First-principles data

FePt₃Zn (C2/c, monoclinic) | DFT (r2SCAN) | Drude plasma frequency: 4.88 eV | square root of the mean-square Fermi velocity: 5.32 ×10⁵ m/s | ρ0λ product: 13.0 ×10⁻¹⁶ Ω m² | smallest intraband plasma frequency: 4.19 eV | plasma frequency along the direction where it is highest: 5.31 eV | product of resistivity and electron mean free path along the most favourable axis: 10.6 ×10⁻¹⁶ Ω m²
Ta7Te12 (C2/m) | r²SCAN+rVV10 | magnetization: 0.011 T | spin polarization of the density of states at the Fermi level: 24 %
C10H16O2 (P21) | r²SCAN+rVV10 shifted to the HSE06 gap | 589 nm index of refraction with vibration direction nearly normal to (001): 1.61 | refractive index along the b axis at 589 nm: 1.64 | n (λ = 589 nm, E at 4° to a): 1.71
Co2VTe6 (C2/m) | r²SCAN+rVV10 | Co 3d orbital occupancy per atom: 8.0 | occupied Co 3d band center relative to the Fermi level: -1.82 eV | V 3d orbital occupancy per atom: 3.9 | occupied V 3d band center relative to the Fermi level: -1.84 eV | Te 5s orbital occupancy per atom: 1.9 | occupied Te 5s band center relative to the Fermi level: -11.46 eV
ThCr2Si2-type BaNi₂As₂ | DFT (r2SCAN) (remark: metallic, and in good metals electrons carry most of the heat) | B/G ratio: 2.45 | longitudinal speed of sound: 4.03 km s⁻¹ | transverse wave speed cT: 2.07 km s⁻¹ | mean acoustic wave velocity: 2.32 km s⁻¹ | TD: 254 K | minimal lattice thermal conductivity (k_min): 0.62 W/(m·K); vs expt.: BaNi2As2 (C2/m): Debye temperature 211 K
Mg₂Au₈Ga (Immm, orthorhombic) | DFT (r2SCAN) | main component Vzz of the EFG tensor at Mg: -1.17 ×10²¹ V/m² | EFG asymmetry (Mg): 0.14 | Mg quadrupolar coupling magnitude: 5.61 MHz | highest nuclear quadrupole resonance frequency of magnesium: 1.68 MHz | main component Vzz of the EFG tensor at Ga: 9.57 ×10²¹ V/m² | EFG asymmetry (Ga): 0.14
Ni₄GeSi (P4mm, tetragonal) | hybrid DFT (HSE06) | theoretical energy band gap: 0.0 eV
Sc₂BiSe (R3m, rhombohedral) | DFT (r2SCAN) | average QTAIM atomic volume of Sc: 12.6 Å3 | average QTAIM atomic volume of Bi: 38.5 Å3 | average QTAIM atomic volume of Se: 31.2 Å3
V₂MoAu (P4/nmm, tetragonal) | DFT (r2SCAN) | formation enthalpy: -0.1 eV atom⁻¹
BaPdCr₂O₈ (P3̄, trigonal) | DFT (r2SCAN) | band gap pressure coefficient: -138 meV/GPa | theoretical band gap volume deformation potential: 3.66 eV | theoretical direct-gap volume deformation potential aV: 3.86 eV | slope of ln(magnetic moment) vs. ln(volume): 0.04 | bulk modulus B: 26.5 GPa
CsErMnBr₆ (P312, trigonal) | hybrid DFT (HSE06) (remark: 4f moments left out) | max. abs. magnetic moment per Mn atom (within atomic spheres): 4.57 μB
Hf₄AuGaN₂ (P6̄m2, hexagonal) | DFT (r2SCAN) | formation enthalpy: -1.2 eV atom⁻¹
Na₄Np₃ZrS₈ (R3̄m, rhombohedral) | DFT (r2SCAN) | shortest Zr–S distance: 2.66 Å | shortest Np–S distance: 2.79 Å | shortest Na–S distance: 2.88 Å
V₅S₈ (P1̄, triclinic) | DFT (r2SCAN) | second-order elastic constant C44: 48.1 GPa | second-order elastic constant C55: 48.4 GPa | second-order elastic constant C66: 47.0 GPa | second-order elastic constant C14: -0.6 GPa | second-order elastic constant C15: 6.7 GPa | second-order elastic constant C16: -0.6 GPa
Na₂Hg₂IrO₆ (C2/m, monoclinic) | DFT (r2SCAN) | energy above the convex hull: 26 meV atom⁻¹ | cohesive energy per atom: 3.41 eV atom⁻¹ | theoretical density: 7.26 g/cm3 | E_form (SOC): -0.943 eV atom⁻¹
Ca₃CuAg₃ (C2/m, monoclinic) | DFT (r2SCAN) | Bader partial charge averaged over Ca sites: 1.36 e | Bader partial charge averaged over Cu sites: -0.58 e | Bader partial charge averaged over Ag sites: -1.17 e
MnInWO₆ (P4₂nm, tetragonal) | r²SCAN+U | average QTAIM atomic volume of Mn: 7.8 Å3 | average QTAIM atomic volume of In: 11.4 Å3 | average QTAIM atomic volume of W: 8.6 Å3 | average QTAIM atomic volume of O: 12.8 Å3
C₆H₁₂N₂O₈S₃Zn (P2₁, monoclinic) | r²SCAN+rVV10 | formation enthalpy: -0.7 eV atom⁻¹
CaEu2AsBr3 (P4/mmm) | r²SCAN+rVV10 | perceptual lightness L*: 51 | a*: -1 | b* coordinate in CIELAB colour space: 2 | C*: 2
BaAu₂In₅ (C2/m, monoclinic) | DFT (r2SCAN) | DOS at EF with SOC: 0.33 per eV per atom
Mg₆Ir₂Cu (P3̄m1, trigonal) | DFT (r2SCAN) | interband imaginary permittivity ε″ at 3 eV: 12 | interband imaginary permittivity ε″ at 5 eV: 4.6
K₂Zr₃OF₁₂ (R3̄m, rhombohedral) | DFT (r2SCAN) | O quadrupolar coupling magnitude: 0.060 MHz | highest nuclear quadrupole resonance frequency of oxygen: 0.018 MHz
Sc3AgAu2 (P4/mmm) | DFT (r2SCAN) | interband imaginary permittivity ε″ at 3 eV: 7.7 | interband imaginary permittivity ε″ at 5 eV: 6.6
Ru₂FeGa (P4/mmm, tetragonal) | DFT (r2SCAN) | main component Vzz of the EFG tensor at Ga: 1.73 ×10²¹ V/m² | EFG asymmetry (Ga): 0.00 | Ga quadrupolar coupling magnitude: 7.15 MHz | highest nuclear quadrupole resonance frequency of gallium: 3.58 MHz
BaIrZnGa₂ (P4/mmm, tetragonal) | DFT (r2SCAN) | Ga 4s orbital occupancy per atom: 1.4 | occupied Ga 4s band center relative to the Fermi level: -6.73 eV | Ga 4p orbital occupancy per atom: 2.4 | occupied Ga 4p band center relative to the Fermi level: -3.12 eV
ZrCuZn₁₁ (C2/m, monoclinic) | DFT (r2SCAN) | Drude plasma frequency: 4.91 eV | square root of the mean-square Fermi velocity: 8.52 ×10⁵ m/s | ρ0λ product: 18.6 ×10⁻¹⁶ Ω m² | smallest intraband plasma frequency: 4.07 eV | plasma frequency along the direction where it is highest: 6.22 eV | product of resistivity and electron mean free path along the most favourable axis: 11.5 ×10⁻¹⁶ Ω m²
CaYbZn4 (Imm2) | DFT (r2SCAN) | absorption cross section per unit volume of a small sphere in water from 400 to 700 nm: 21 μm²/μm³ | absorption cross section per unit volume of a small sphere in water from 700 to 1350 nm: 4.5 μm²/μm³
ScZr₂GaC (P4/mmm, tetragonal) | DFT (r2SCAN) | interband ε2 averaged over 800–2500 nm: 6.9
KFeCl₃ (Pnma, orthorhombic) | r²SCAN+U | K0: 26 GPa
Cu₃ZnNi₄O₁₂ (Im3̄, cubic) | hybrid DFT (HSE06) | theoretical energy band gap: 0.0 eV
Na2Cd(PO4)F (Pnma) | r²SCAN shifted to the HSE06 gap | zero-frequency electronic refractive index: 1.59 | high-frequency dielectric constant: 2.52 | real part of the complex refractive index at 589 nm: 1.60 | long-wavelength birefringence: 0.009 | refractive-index anisotropy at 589 nm: 0.010 | Abbe value: 62
TiCu₂ (Cmcm, orthorhombic) | DFT (r2SCAN) | Ti 3d orbital occupancy per atom: 3.0 | occupied Ti 3d band center relative to the Fermi level: -2.17 eV | Cu 3d orbital occupancy per atom: 9.7 | occupied Cu 3d band center relative to the Fermi level: -3.74 eV